Calculated properties

formula	space group	system	theory	remark	result	measured
Fe3Si	Pm-3m	-	SevenNet-l3i5 (machine-learned potential)	-	cell volume per atom 11.1 A^3/atom	Fe3Si (Fm-3m): volume = 11.24 Å³/atom (diffraction)
SnZnSSe	-	sheet	LAK	doubtful	electron affinity 4.34 eV	-
Zn4CdTe5	I-4m2	+1% uniaxial deformation along [001], cell otherwise fixed	DFT (LDA)	-	electron effective mass m* 0.08 m_e	-
NiFeZnO4	Imma	-	HSEsol	-	net magnetization 0.00 μ_B/atom	-
Sn4SeS3	Pm	-	LDA (VWN)	-	electron effective mass m* 0.20 m_e	-
cubic calcium fluoride	-	-	DFT (LDA)	-	ε(0) 7.1	static permittivity = 6.85 (at audio frequency)
macedonite (lead titanate)	-	-	DFT (PBE)	doubtful: it includes the strain energy of another functional's geometry	ΔH_f -2.29 eV atom⁻¹	formation enthalpy = -286.5 kcal/mol (distorted CaTiO3 type, 298 K)
cassiterite (tin dioxide)	-	-	CHGNet 0.3.0 (machine-learned potential)	-	isotropic shear modulus μ (Hill approximation) 55.27 GPa; Hill Young's modulus E_H 147.4 GPa; C11 171.4 GPa; C12 132.0 GPa; C13 112.3 GPa; C33 296.0 GPa	shear modulus = 101.67 GPa (rutile, 298 K, Hill average from single-crystal constants, ultrasonic pulse), Young's modulus = 263 GPa (298 K), C11 = 261.7 GPa (single crystal), C12 = 177 GPa (single crystal, ultrasonic pulse superposition), C13 = 155.5 GPa (cassiterite (rutile structure), 298 K), C33 = 449.6 GPa (single crystal)
MoTiNa2O6	R3	(0001) biaxial strain, ε = +3%	DFT (LDA)	-	electron effective mass m* 0.90 m_e	-
AlGa6P3As4	R3m	(0001) biaxial strain, ε = +2%	DFT (PBEsol)	-	directionally averaged hole effective mass (harmonic mean) 0.145 m_e; ΔE vs. the undeformed cell 8.603 meV per atom; mean in-plane stress σ_∥ (positive = tensile) 3.203 GPa	-
Ga2InBN4	P3m1	under 4 GPa	LAK	-	directionally averaged hole effective mass (harmonic mean) 0.582 m_e	-
Ti4PtPd3Si8	Pm	+2.4% shear strain between [010] and [001]	DFT (PBE)	-	mean nearest-neighbour (NN) spacing 2.486 Å; min. Pt–1NN distance 2.439 Å; longest Pt–neighbour distance in the first coordination sphere 2.705 Å	-